Calculated properties

At the EAM (force field) level, orthorhombic PtPd$_{2}$Fe [Pmmm, no. 47] (under uniaxial strain of +1.6% in the [010] direction) shows an energy relative to the unstrained cell of 1.301 meV/atom and a uniaxial stress, positive in tension of 1.915 GPa. At the DFT (LDA) level, stishovite (silicon(IV) oxide) (sheared by +6.75% between the [001] and [110] axes) shows a mean electron mass of 0.46 m_e. In the lab, SiO2 (amorphous) shows an electron mass of 0.5 m_e (film, tunnelling effective mass, thermally grown thin oxide, Fowler-Nordheim tunnelling). At the DFT-PBE level, ferroelectric lithium metatantalate (remark: without LO-TO splitting) shows a top optical phonon of 883 cm-1. At the DFT-PBEsol level, monoclinic ordered Ge$_{0.125}$Si$_{0.875}$C [Pm, no. 6] (remark: without LO-TO splitting) shows a top optical phonon of 894 cm-1. According to DFT-PBEsol, orthorhombic Ru$_{3}$Sb [Pmmn, no. 59] has a bulk modulus of 260 GPa. At the DFT-PBE level, Sc2AlN3 [I4/mmm] (+2.4% biaxial strain in the (110) plane, other dimensions held) shows a lowest optical phonon at the zone centre (negative if imaginary) of -153.3 cm⁻¹. At the rev-vdW-DF2 level, hexagonal ordered W$_{0.75}$Mo$_{0.25}$S$_{2}$ [P$\bar{6}$m2, no. 187] shows a volume of 17.9 Å³/atom. At the DFT-PBE level, rhombohedral PbHgO$_{3}$ [R32, no. 155] ((0001)-plane biaxial strain: +2%) (remark: doubtful) shows a density of states within about 0.2 eV of the Fermi level of 0.143 states/eV per atom. At the DFT-r2SCAN level, tetragonal NaGe$_{5}$ [P$\bar{4}$2$_{1}$m, no. 113] (under uniaxial strain of -1% in the [110] direction) shows a density of states within about 0.4 eV of the Fermi level of 0.177 states/eV per atom and a uniaxial stress, positive in tension of -1.425 GPa. At the r2SCAN+rVV10 level, hexagonal ZnPbSe$_{2}$ [P$\bar{6}$m2, no. 187] (remark: doubtful) shows a mean electron mass of 0.17 m_e. At the DFT-PBEsol level, MgCaO2 [Pmn21] shows an energy of formation of -2.76 eV/atom. At the GFN1-xTB (tight binding) level, trigonal GaAl$_{5}$P$_{6}$ [P31m, no. 157] ((0001)-plane biaxial strain: +1.6%) shows a lowest optical phonon at the zone centre (negative if imaginary) of 89.28 cm⁻¹. According to r2SCAN+D3(BJ), greenockite (cadmium monosulfide) has a volume of 24.9 Å³/atom. In experiments on it, the volume is 25.12 Å³/atom (diffraction). According to LDA (VWN), NiAs-type MoN [P63/mmc] (+1% biaxial strain in the (0001) plane) has a calculated band gap of 0.00 eV. Experiment gives unstrained MoN (P63mc) a band gap of 0 eV (a metal, no gap). According to DFT-r2SCAN, a 2D slab of ZrSeTe (isotropic in-plane strain of +1.5%) has a calculated smallest direct gap of 0.770 eV. According to rev-vdW-DF2, alpha-SnSe [Pnma] has a longest distance from Se to its first shell of neighbours of 2.836 Å. According to RPBE, orthorhombic In$_{2}$BSbAs$_{2}$ [Imm2, no. 44] has a calculated smallest direct gap of 0.163 eV. At the DFT-PBE level, SnSi7 [Pm] (+0.75% biaxial strain in the (100) plane) shows a lattice constant a of 6.515 Å, a lattice constant b of 3.977 Å, a lattice constant c of 6.905 Å, a density of 2.926 g/cm³, a mean distance to the nearest neighbour of 2.399 Å and a shortest distance from Si to its first shell of neighbours of 2.335 Å. According to optB88-vdW, Zr4NbN5 [I4/mmm] has a density of states within about 0.2 eV of the Fermi level of 0.352 states/eV per atom. According to PBE+D3(BJ), cubic Cd$_{2}$AgAu [Fm$\bar{3}$m, no. 225] has a density of states within about 0.2 eV of the Fermi level of 0.246 states/eV per atom and a mean Fermi velocity of 14.62 10⁵ m/s. At the PET-OMAD-S (machine-learned potential) level, orthorhombic TaZrSiGe [Pmm2, no. 25] (at 16 GPa) shows a volume of 15.5 Å³/atom. According to DFT-PBE, tetragonal Al$_{4}$Fe$_{8}$Y [I4/mmm, no. 139] has a lattice constant a of 8.489 Å and a lattice constant c of 4.940 Å. According to DFT-PBEsol, orthorhombic Al$_{4}$Ni$_{3}$Pt [Cmmm, no. 65] (sheared by +3% between the [001] and [010] axes) has a calculated band gap of 0.00 eV. According to DFT-r2SCAN, MnGeO3 [R3c] (at 7.5 GPa) (remark: not the ground state) has a net moment of 1.00 μB/atom. At the GFN1-xTB (tight binding) level, tetragonal ordered AlP$_{0.75}$As$_{0.25}$ [I$\bar{4}$2m, no. 121] ((001)-plane biaxial strain: -1%) shows an energy relative to the unstrained cell of 1.341 meV/atom and a mean in-plane stress, positive in tension of -1.014 GPa. According to DFT-PBE, fcc copper has a bulk modulus of 140 GPa. When it is measured, the bulk modulus is 140 GPa (cold-drawn). According to PET-OMat-S (machine-learned potential), Ti5Sn3 [P63/mcm] (-2.4% biaxial strain in the (0001) plane) has a volume of 18.5 Å³/atom. In experiments on unstrained Ti5Sn3 (P63/mcm), the volume is 19.13 Å³/atom (diffraction). At the PET-MAD-S 1.6 (machine-learned potential) level, ScPb2SbO6 [Imm2] (-2.4% biaxial strain in the (100) plane) shows an energy relative to the unstrained cell of 12.33 meV/atom and a mean in-plane stress, positive in tension of -6.357 GPa. According to GFN1-xTB (tight binding), rock-salt PbTe [Fm-3m] has a volume of 30.2 Å³/atom. When it is measured, the volume is 29.18 Å³/atom (diffraction). At the PET-OMAD-S (machine-learned potential) level, monoclinic Zn$_{5}$CdO$_{6}$ [Cm, no. 8] (under uniaxial strain of +2% in the [100] direction) shows an energy relative to the unstrained cell of 1.454 meV/atom and a uniaxial stress, positive in tension of 1.956 GPa. At the DFT-PBEsol level, orthorhombic ordered Sn$_{0.5}$Si$_{0.5}$ [Pmma, no. 51] ((010)-plane biaxial strain: -2%) shows a longest distance from Si to its first shell of neighbours of 2.568 Å and a strain normal to the (010) plane of 2.084 %. According to MACE-MPA-0 (machine-learned potential), rhombohedral BiRbO$_{2}$ [R$\bar{3}$m, no. 166] has an elastic constant C44 of 29.24 GPa, a Poisson's ratio (Hill average) of 0.274, a longitudinal speed of sound in a polycrystal of 3.967 km/s, a transverse speed of sound in a polycrystal of 2.215 km/s and an elastic Debye temperature of 273.6 K.